Computed values

Compound & Symmetry & System & Functional & Remark & Result & experiment \\
\hline
monoclinic Be1 Cd1 Se1 Te1 & Cc, no. 9 & - & PBEsol & - & average distance from Be to its 4 nearest neighbors 2.341 Å; average distance from Cd to its 4 nearest neighbors 2.716 Å & - \\
trigonal Cd1 F6 Rb1 Y1 & P312, no. 149 & - & HSE06 & - & calculated E$_{g}$ (direct) 7.249 eV & - \\
rhombohedral Al1 O6 Sc2 Y1 & R3, no. 146 & - & MACE-MPA-0 (machine-learned potential) & - & V/N 13 Å^3/atom & - \\
rhombohedral In5 N2 P2 Sb1 & R3m, no. 160 & - & r²SCAN+SOC & - & V/N 23 Å^3/atom & - \\
Y6WO12 & R-3 & -2.4% uniaxial strain along [0001] & r²SCAN & - & lowest Γ-point phonon frequency excluding acoustic modes (imaginary reported as negative) 112.4 1/cm & - \\
monoclinic ordered NbAs$_{0.25}$P$_{0.75}$ & C2, no. 5 & - & HSE12s & - & calculated bandgap 0.0 eV & - \\
rhombohedral As1 In1 O3 & R3m, no. 160 & - & LDA & - & V/N 15 Å^3/atom & - \\
monoclinic O7 Pb2 Sr1 Zr1 & C2, no. 5 & - & MS2 & doubtful: it includes the strain energy of another functional's geometry & E$_{f}$ -2.0 eV/atom & - \\
rhombohedral Bi2 Ge1 Sn1 Te5 & R3m, no. 160 & uniaxial strain ∥ [1$\bar{1}$00]: +2.4%, transverse dimensions constant & rVV10 & - & E$_{strained}$ − E$_{unstrained}$ 3.477 meV atom⁻¹; uniaxial stress σ (positive in tension) 1.311 GPa & - \\
rock-salt ScS & Fm$\bar{3}$m, no. 225 & +1.2% axial strain in the [110] direction & HSE06 & - & V/N 17 Å^3/atom & unstrained ScS (Fm-3m): volume 17.23 Å³/atom (diffraction) \\
monoclinic ordered GaP$_{0.6}$As$_{0.4}$ & Cm, no. 8 & at 1 GPa & GFN1-xTB (tight binding) & - & V/N 23 Å^3/atom & - \\
rhombohedral B6 Ti2 W1 & R$\bar{3}$m, no. 166 & - & PET-OMat-S (machine-learned potential) & - & E$_{f}$ -0.8 eV/atom & - \\
tetragonal Li1 Rb1 Se1 & P4/nmm, no. 129 & - & HSE06 & - & V/N 27 Å^3/atom & - \\
orthorhombic Al1 Au4 Ca2 Ga1 Mg2 & C222, no. 21 & -4.5% (010) biaxial strain, out-of-plane dimension fixed & PBEsol & - & calculated bandgap 0.0 eV & - \\
RbTlPdF3Br & Pm & -1% biaxial strain in the (001) plane & PBEsol & without LO-TO splitting & highest Γ-point phonon frequency 504 1/cm & - \\
orthorhombic Mo4 Ta1 W1 & Cmmm, no. 65 & - & AM05+SOC & - & electronic density of states near the Fermi level (within about 0.2 eV) 0.484 states/eV per atom & - \\
VSe2 & P63/mmc & on the lattice of VS2 & r²SCAN+D3(BJ) & - & magnetization M 0.3 μB per atom & - \\
monoclinic ordered Bi$_{2}$Te$_{2.25}$S$_{0.75}$ & Pm, no. 6 & - & vdW-DF2 & - & E$_{f}$ -0.2 eV/atom & - \\
tetragonal Ba1 Cu1 Ge2 Si1 & I4mm, no. 107 & - & r²SCAN & - & phonon-limited basal-plane resistivity at 300 K 9.613 μΩ-cm; c-axis electron-phonon resistivity at 300 K 63.77 μΩ-cm; electron-phonon coupling constant λ 0.301; electron MFP at 300 K 15.58 nm & - \\
BaCaAg2Sn2 & Imm2 & -2.25% biaxial strain in the (100) plane & HSE06 & - & calculated bandgap 0.0 eV & - \\
monoclinic Bi1 Cs1 N1 & C2/m, no. 12 & +2% (010) biaxial strain, out-of-plane dimension fixed & r²SCAN & - & average nearest-neighbor distance 2.568 Å; minimum first-shell distance around Cs 3.381 Å; d$_{max}$ from Cs to its first coordination shell 3.381 Å & - \\
cubic Al1 Ir1 Ru1 Ti1 & F$\bar{4}$3m, no. 216 & - & LDA & - & calculated bandgap 0.0 eV & - \\
ReNi8 & I4/mmm & - & PBEsol & - & lowest Γ-point phonon frequency excluding acoustic modes (imaginary reported as negative) 155.2 1/cm & - \\
L12 FePt$_{3}$ & Pm$\bar{3}$m, no. 221 & under biaxial strain of +0.8% in the (001) plane & WC & not the ground state & magnetization M 1.1 μB per atom & unstrained FePt3 (disordered, Fm-3m): saturation moment per atom 1 μB (disordered by plastic deformation, 24.9 at.% Fe) \\